First-principles data

[DFT-PBEsol] CoPtNi3Al3 in Amm2, +1.5% biaxial strain in the (010) plane, other dimensions held: DOS within ~0.2 eV of EF = 0.655 states/eV per atom, E(ε) − E(0) = 7.326 meV per atom, average in-plane normal stress (+ tensile, − compressive) = 6.287 GPa
[DFT-HSE06] CaZnGe in P63/mmc: DOS within ~0.2 eV of EF = 0.105 states/eV per atom
[DFT (LDA)] CaAg2Ge2 in I4/mmm, No. 139: DOS within ~0.2 eV of EF = 0.298 states/eV per atom
[optB88-vdW] ScYAsSb in R3m, No. 160: DOS within ~0.2 eV of EF = 0.164 states/eV per atom, mean Fermi speed = 6.564 10⁵ m/s
[WC] Ba2ZnPBi in Cmc21, No. 36: DOS within ~0.2 eV of EF = 0.306 states/eV per atom
[DFT-PBEsol] La6Co2Mn in P-31m (remark: doubtful): DOS within ~0.2 eV of EF = 0.959 states/eV per atom
[DFT (LDA)] AuInSe2 in R-3m: DOS within ~0.2 eV of EF = 0.496 states/eV per atom, mean Fermi speed = 6.177 10⁵ m/s
[DFT-HSE06] PtPd3 in Cmmm, No. 65: DOS within ~0.2 eV of EF = 1.182 states/eV per atom, mean Fermi speed = 3.589 10⁵ m/s, shear modulus (VRH average) = 40.73 GPa, aggregate Young's modulus Y (VRH) = 114.5 GPa, Poisson's ratio νH in the Hill approximation = 0.406, longitudinal sound speed in the polycrystalline material = 4.230 km/s
[WC] Rh2CoNiAl4 in P4/mmm, No. 123: DOS within ~0.2 eV of EF = 0.412 states/eV per atom
[DFT-PBEsol] MnFe4 in C2/m, +3.6% biaxial strain in the (001) plane: DOS within ~0.2 eV of EF = 0.913 states/eV per atom, spin polarization P close to the Fermi level = 39.40 %, largest atomic spin magnetic moment = 2.283 μ_B, E(ε) − E(0) = 36.45 meV per atom, average in-plane normal stress (+ tensile, − compressive) = 14.27 GPa
[LAK] Pd6BBi2 in Fm-3m, No. 225: DOS within ~0.2 eV of EF = 0.431 states/eV per atom
[AM05] NpS2 in P4/nmm, No. 129: DOS within ~0.2 eV of EF = 1.903 states/eV per atom, spin polarization P close to the Fermi level = 83.97 %, largest atomic spin magnetic moment = 3.488 μ_B
[DFT-PBEsol] metallic rhodium in Fm-3m, No. 225: DOS within ~0.2 eV of EF = 1.285 states/eV per atom, mean Fermi speed = 6.220 10⁵ m/s, shear modulus (VRH average) = 174.1 GPa, aggregate Young's modulus Y (VRH) = 436.8 GPa, elastic tensor component C11 = 469.9 GPa, elastic tensor component C12 = 209.6 GPa [measured: shear modulus 148.9 GPa (polycrystal, 293 K), Young's modulus 379 GPa (fcc), C11 413 GPa (fcc, 300 K), C12 194 GPa (fcc, 300 K)]
[DFT-PBEsol] Fe3Sn in P63/mmc, -0.5% uniaxial strain along [1-100]: DOS within ~0.2 eV of EF = 0.657 states/eV per atom, spin polarization P close to the Fermi level = -8.67 %, largest atomic spin magnetic moment = 2.240 μ_B, E(ε) − E(0) = 0.133 meV per atom, uniaxial normal stress (compression negative) = -0.783 GPa [measured: unstrained Fe3Sn (D0_19, P63/mmc): ordered moment 2.27 μB (for Fe, 77 K)]
[WC] Cr2Rh3 in I4/mmm, No. 139: DOS within ~0.2 eV of EF = 0.957 states/eV per atom
[r2SCAN+rVV10] YSc2InN in P4/mmm, +1.5% biaxial strain in the (100) plane: DOS within ~0.2 eV of EF = 0.496 states/eV per atom
[optB88-vdW+SOC] L12 Fe3Ga, -1% uniaxial strain along [110]: DOS within ~0.2 eV of EF = 0.574 states/eV per atom, largest atomic spin magnetic moment = 2.321 μ_B, maximum absolute local orbital moment = 0.065 μ_B [measured: unstrained Fe3Ga (Fm-3m): ordered moment 2.5 μB (for Fe)]
[DFT (LDA)] ScIrCo2 in P4/mmm, No. 123, on the lattice of ScIrRh2: DOS within ~0.2 eV of EF = 1.609 states/eV per atom, mean Fermi speed = 2.245 10⁵ m/s, spin polarization P close to the Fermi level = -49.86 %, largest atomic spin magnetic moment = 1.296 μ_B
[DFT-r2SCAN] ordered Y2Se0.5Te2.5 in C2/m, No. 12, -2.4% biaxial strain in the (010) plane: DOS within ~0.2 eV of EF = 0.094 states/eV per atom, E(ε) − E(0) = 9.428 meV per atom, average in-plane normal stress (+ tensile, − compressive) = -1.889 GPa
[DFT-HSE06] Zr6RuRh in I4/mmm, No. 139: DOS within ~0.2 eV of EF = 0.638 states/eV per atom, shear modulus (VRH average) = 58.76 GPa, aggregate Young's modulus Y (VRH) = 152.7 GPa, elastic tensor component C11 = 200.7 GPa, elastic tensor component C12 = 111.2 GPa, elastic tensor component C13 = 87.29 GPa
[DFT-r2SCAN] CrAl3 in I4/mmm, No. 139 (remark: not the ground state): DOS within ~0.2 eV of EF = 0.315 states/eV per atom, spin polarization P close to the Fermi level = -15.26 %, largest atomic spin magnetic moment = 2.832 μ_B
[optPBE-vdW] vanadium(II) sulfide in P63mc, No. 186: DOS within ~0.2 eV of EF = 1.018 states/eV per atom, mean Fermi speed = 2.120 10⁵ m/s, spin polarization P close to the Fermi level = 11.66 %, largest atomic spin magnetic moment = 2.400 μ_B
[optB88-vdW] Ge2Ga2Te5 in P-3m1, No. 164, +1% biaxial strain in the (0001) plane: DOS within ~0.2 eV of EF = 0.334 states/eV per atom
[DFT-r2SCAN] Au6BBi2 in Fm-3m, No. 225 (remark: doubtful): DOS within ~0.2 eV of EF = 0.370 states/eV per atom
[DFT-r2SCAN] strontium manganese trioxide in R-3c, No. 167, no spin: DOS within ~0.2 eV of EF = 1.143 states/eV per atom
[DFT-r2SCAN] Ba4SiGe3 in Cm, -0.8% uniaxial strain along [010]: DOS within ~0.2 eV of EF = 0.283 states/eV per atom, E(ε) − E(0) = 0.385 meV per atom, uniaxial normal stress (compression negative) = -0.473 GPa
[DFT-r2SCAN] Mn3Si in P63/mmc, spins 120° order: DOS within ~0.2 eV of EF = 0.338 states/eV per atom, largest atomic spin magnetic moment = 3.215 μ_B [measured: Mn3Si (D0_3, Fm-3m): ordered moment 0.19 μB (for Mn, 4.2 K, B/D sites)]
[AM05] In5N2PAs2 in Imm2, No. 44: DOS within ~0.2 eV of EF = 0.034 states/eV per atom
[DFT-PBEsol] RuNi2Si2 in I4/mmm, No. 139: DOS within ~0.2 eV of EF = 0.449 states/eV per atom
[DFT-HSE06] Au2CuSb in P4/mmm, No. 123: DOS within ~0.2 eV of EF = 0.288 states/eV per atom, mean Fermi speed = 9.559 10⁵ m/s
[DFT-r2SCAN] CoAu4Ni2Cu in P4mm, No. 99: DOS within ~0.2 eV of EF = 0.816 states/eV per atom, spin polarization P close to the Fermi level = -65.22 %, largest atomic spin magnetic moment = 2.122 μ_B
[DFT-r2SCAN] SrNiMnGe2 in I-4m2, No. 119, -1.5% biaxial strain in the (110) plane: DOS within ~0.2 eV of EF = 0.424 states/eV per atom, spin polarization P close to the Fermi level = 33.00 %, largest atomic spin magnetic moment = 3.452 μ_B